First-principles data

| Formula | Symmetry | System | Theory | Remark | Result | experiment |
|---|---|---|---|---|---|---|
| SnGeSi2O8 | P-1 | - | PBE | - | ΔEf -1.9 eV/atom | - |
| Ag | R-3m | - | PW91 | - | mean atomic volume 18 Å3/atom | Ag (Fm-3m): volume 16.87 Å³/atom (diffraction) |
| cubic Al3Ag | Pm-3m | - | PBE | - | mean atomic volume 17 Å3/atom | - |
| trigonal InAlSbAs | P3m1 | neutral aluminum vacancy (next to 4 As), 36 atoms per supercell, pure elements as reference | LDA | doubtful: it includes the strain energy of another functional's geometry | formation energy E_f 3.4 eV | - |